First-principles data

ZnAl2O4 spinel (Fd-3m), -2.25% uniaxial deformation along [110]
functional: r²SCAN
lowest ω_opt(Γ) (< 0 if imaginary): 191.5 cm^-1

YBaCuFeO5 (P4mm), uniaxially strained by +2% along [001], zero transverse strain
functional: HSE06
remark: not the ground state
maximum local spin moment: 3.980 Bohr magnetons

AuCu6Zn (P4/mmm)
functional: r²SCAN
ΔEf: -0.05 eV/atom

wurtzite GaP, biaxially strained by +3.6% in the (10-10) plane, cell otherwise fixed
functional: TASK
calculated direct gap Eg,dir: 2.119 eV
experimental value: GaP (P63mc): band gap = 2.19 eV (nanostructure, film, 10 K, photoluminescence excitation)